Calculated properties

Pb6CdSTe6 [R3m] | GGA-PBEsol | volume per atom: 31.2 Å3/atom
C40 chromium disilicide [P6_222], -1.5% biaxial strain in the (0001) plane | PET-OMat-S (machine-learned potential) | volume per atom: 11.6 Å3/atom [experiment: unstrained CrSi2 (P6422): volume = 12.02 Å³/atom (diffraction)]
MgTaIr2 [Fm-3m] | SG4 | volume per atom: 15.3 Å3/atom
ZrTi2Si6 [C222] | HSE | volume per atom: 14.8 Å3/atom
half-Heusler lithium zinc arsenide, -2% uniaxial strain along [110] | SCAN+rVV10 | volume per atom: 16.7 Å3/atom
Si2CGe [P3m1], +0.8% biaxial strain in the (0001) plane | r2SCAN+SOC | volume per atom: 15.4 Å3/atom
Au2CuSi [P4/mmm] | GGA-PBEsol | volume per atom: 15.1 Å3/atom
Ru2PtCuAl4 [C222] | MACE-MPA-0 (machine-learned potential) | volume per atom: 14.0 Å3/atom